At the r2SCAN level, BiCsO<sub>8</sub>Re<sub>2</sub> (P-3m1) ((0001)-plane biaxial strain: +1.5%) shows a unit-cell parameter a of 6.003 Å, a lattice parameter c of 8.530 Å, a D<sub>calc</sub> of 5.253 g/cc, an average nearest-neighbor distance ⟨d<sub>NN</sub>⟩ of 1.943 Å, a min. O–1NN distance of 1.742 Å and a distance from O to its farthest first-shell neighbor of 1.791 Å.
According to optB88-vdW, Zn2HfSnO6 (R3) has a calculated direct band gap of 2.779 eV.
According to SevenNet-l3i5 (machine-learned potential), tetragonal CaTiO3 (I4/mcm) (-2.4% biaxial strain in the (001) plane) has an atomic volume of 11.1 Å^3/atom. As measured, unstrained CaTiO3 (I4/mcm) has a volume of 11.76 Å³/atom (298 K, diffraction).
At the WC level, Al<sub>2</sub>NiPtRu (I4mm) (remark: doubtful: it includes the strain energy of another functional's geometry) shows an E<sub>form</sub> of -0.30 eV atom⁻¹.
According to rev-vdW-DF2, CGe<sub>2</sub>Si (P-6m2) (under 2 GPa pressure) has a volume change of -11.35 %.
According to PET-OMat-S (machine-learned potential), Hf<sub>2</sub>NbO<sub>8</sub>Zr (Amm2) ([001], [010] shear strain component = +4.5%) has a strain energy per atom of 1.579 meV atom⁻¹ and a shear stress τ of 0.795 GPa.
At the EAM (force field) level, Al<sub>4</sub>Ni<sub>15</sub>Ti (P4/mmm) ((110)-plane biaxial strain: -0.75%) shows an atomic volume of 12.0 Å^3/atom.
At the PBEsol level, Be<sub>2</sub>Ga<sub>2</sub>ScTa (P-3m1) (under 4 GPa pressure) shows a near-Fermi-level density of states (DOS, window half-width ≈ 0.2 eV) of 0.377 states/eV per atom.
According to PBEsol, Fe<sub>4</sub>NiPd<sub>2</sub>Pt (C2/m) (constrained to the Fe<sub>4</sub>Co<sub>2</sub>PtNi lattice) has a near-Fermi-level density of states (DOS, window half-width ≈ 0.2 eV) of 0.584 states/eV per atom, a spin polarization near the Fermi level of -44.16 % and a maximum site-projected spin moment of 2.756 μB.
According to LDA, In<sub>2</sub>S<sub>2</sub>Se<sub>2</sub>Zn (Cmm2) has an atomic volume of 24.1 Å^3/atom.
According to r2SCAN, As<sub>2</sub>TaW (Pmm2) ((100)-plane biaxial strain: -2.4%) has a distance from W to its farthest first-shell neighbor of 2.551 Å and a strain perpendicular to the (100) plane of 2.287 %.
At the SevenNet-l3i5 (machine-learned potential) level, HfMoSi2 (Pmm2) (remark: doubtful: it relaxed to a cell whose proportions differ from the given one's by over 8%) shows an incompressibility of 142 GPa.
According to PBE0@PBE, Hf<sub>2</sub>LaNaO<sub>6</sub> (P4/mmm) (under 6 GPa pressure) has a calculated band-gap energy of 6.11 eV.
At the GLLB-SC level, GaAlO3 (R3) shows an electron effective mass m* of 0.38 m_e.
According to PET-OMat-S (machine-learned potential), CGe<sub>11</sub> (P3m1) ((0001)-plane biaxial strain: +0.8%) has a strain energy per atom of 1.286 meV atom⁻¹ and an average in-plane stress (tensile positive) of 1.147 GPa.
At the GFN1-xTB (tight binding) level, 19H-CSi (P3m1) (+4.5% strain applied along the [0001] axis) shows an electron effective mass m* of 0.62 m_e. Experimentally, unstrained CSi (α, P63mc) has an electron mass of 0.6 m_e (averaged effective mass).
At the r2SCAN level, YGaN2 (P3m1) shows an atomic volume of 14.8 Å^3/atom.
According to PBEsol, Al<sub>2</sub>S<sub>3</sub> (Cc) ((001)-plane biaxial strain: -3%) has a distance from S to its farthest first-shell neighbor of 2.317 Å and a strain perpendicular to the (001) plane of 1.131 %.
According to WC, AuLa (Cmcm) (under 0.5 GPa pressure) has an atomic volume of 26.1 Å^3/atom.
At the vdW-DF-cx level, Br<sub>6</sub>ScV (P-31m) (constrained to the ScVCl<sub>6</sub> lattice) shows a near-Fermi-level density of states (DOS, window half-width ≈ 0.2 eV) of 0.652 states/eV per atom, a spin polarization near the Fermi level of 99.96 % and a maximum site-projected spin moment of 1.802 μB.
At the GW (G0W0 from PBEsol) level, O<sub>7</sub>ScSi<sub>2</sub>Y (C2) (+2% strain applied along the [100] axis) shows a calculated direct band gap of 7.277 eV.
At the PBE level, HLi<sub>4</sub>P (I4<sub>1</sub>/a) shows a D<sub>calc</sub> of 1.163 g/cc, an average nearest-neighbor distance ⟨d<sub>NN</sub>⟩ of 1.985 Å, a unit-cell parameter a of 5.306 Å, a lattice parameter c of 12.12 Å and an average distance from the P site to its 8 nearest neighbors of 2.478 Å.
According to LDA, TaNbN2 (P3m1) (remark: doubtful: it includes the strain energy of another functional's geometry) has an E<sub>form</sub> of -1.11 eV atom⁻¹.
At the HSE06@PBE level, GaAlN2 (Pmn21) (+1.2% uniaxial strain along [100]) shows a calculated direct band gap of 4.050 eV.
At the r2SCAN level, Ba2ScMn3O8 (P4/mmm) shows a maximum site-projected spin moment of 3.950 μB.
According to PBE, CuHfLi<sub>2</sub>NaSe<sub>4</sub> (P-42m) has an E<sub>form</sub> of -1.06 eV atom⁻¹.
According to r2SCAN+rVV10, Al<sub>2</sub>GaLaO<sub>6</sub> (R3) has an electron effective mass m* of 0.40 m_e.
At the PBE level, PtSi (P6<sub>3</sub>mc) shows a near-Fermi-level density of states (DOS, window half-width ≈ 0.2 eV) of 0.319 states/eV per atom and an average Fermi velocity of 9.350 10⁵ m/s.
At the r2SCAN+rVV10 level, MoO<sub>6</sub>Re (P4/mnc) (remark: doubtful) shows a near-Fermi-level density of states (DOS, window half-width ≈ 0.4 eV) of 0.143 states/eV per atom.
At the r2SCAN level, As<sub>2</sub>Cu<sub>4</sub>Se (P-6m2) shows an E<sub>form</sub> of 0.22 eV atom⁻¹.
At the Tersoff (force field) level, GeSi<sub>11</sub> (Cm) ((001)-plane biaxial strain: +1.2%) shows a strain energy per atom of 3.005 meV atom⁻¹ and an average in-plane stress (tensile positive) of 1.961 GPa.
At the LDA level, IrNi<sub>3</sub> (R-3m) shows a magnetization M of 0.50 μB/atom.